Cd<sub>2</sub>S<sub>3</sub>SeZn<sub>2</sub> (C2, no. 5)
functional: r²SCAN+rVV10
lattice thermal conductivity in its best direction at 300 K by the Boltzmann equation in r2SCAN: 8.15 W/(m K)

Li<sub>4</sub>Ni<sub>3</sub>O<sub>16</sub>Te<sub>2</sub>Ti<sub>3</sub> (001) (Cm, no. 8)
functional: r²SCAN
remark: may be polar
surface energy: 0.86 J/m2

cesium telluride (Pnma, no. 62)
functional: HSEsol
formation energy: -1.15 eV/atom
measured: formation enthalpy -363 kJ/mol, or -1.254 eV per atom (at 298.15 K, by solution calorimetry)

hexagonal Mn<sub>5</sub>Si<sub>3</sub> (10-12) (P6<sub>3</sub>/mcm, no. 193)
functional: r²SCAN
surface energy: 1.73 J/m2

CrRu<sub>3</sub> (P6<sub>3</sub>/mmc, no. 194)
functional: PBEsol
density: 11.47 g/cm³
energy above competing phases: 14 meV/atom
states at Fermi level: 1.06 per eV per atom

CdMg<sub>2</sub>Te<sub>3</sub> (I-4m2, no. 119)
functional: r²SCAN+rVV10
bulk modulus: 40 GPa

Sr3FeWO7 (I4mm)
functional: r²SCAN+U
volume: 13.6 Å³/atom

CuMg2GaSe4 (I-4), temperature: 300
functional: r²SCAN
lattice thermal conductivity along c at 300 K by the Boltzmann equation in r2SCAN: 6.30 W/(m K)

CsH<sub>4</sub>N<sub>2</sub>O<sub>2</sub>P (P4<sub>3</sub>2<sub>1</sub>2, no. 96)
functional: r²SCAN
net magnetic moment: 0.00 μB/atom

Ca<sub>4</sub>GaSn<sub>3</sub> (Pmm2, no. 25)
functional: r²SCAN
formation energy: -0.72 eV/atom

ordered InSb<sub>0.25</sub>As<sub>0.75</sub> (P-43m, no. 215)
functional: r²SCAN+rVV10
remark: without scattering by electrons
lattice thermal conductivity along a at 300 K by the Boltzmann equation in r2SCAN: 14.33 W/(m K)
lattice thermal conductivity along b at 300 K by the Boltzmann equation in r2SCAN: 14.33 W/(m K)
lattice thermal conductivity along c at 300 K by the Boltzmann equation in r2SCAN: 14.33 W/(m K)
mean lattice thermal conductivity with one isotope of each element at 300 K by the Boltzmann equation in r2SCAN: 14.36 W/(m K)
lattice thermal conductivity in its best direction at 300 K by the Boltzmann equation in r2SCAN: 14.33 W/(m K)

AlCdSSb (R3m, no. 160)
functional: HSE06 with spin-orbit coupling where it matters, at 300 K
density-of-states mass of the electrons in HSE06: 0.18 mₑ

Ag<sub>2</sub>Au<sub>3</sub>Zn<sub>3</sub> (114) (Immm, no. 71)
functional: PBEsol
surface energy: 0.98 J/m2

Mo<sub>4</sub>Nb (C2/m, no. 12)
functional: r²SCAN, from the Fermi surface
mean plasma frequency: 7.67 eV

Hf5Al3N (P63/mcm), (11-20) surface
functional: r²SCAN
surface energy: 2.14 J/m2

γ''-NbNi3 (I4/mmm)
functional: r²SCAN with the coupling to phonons
Sommerfeld coefficient γ in r2SCAN: 4.26 mJ/(mol K²)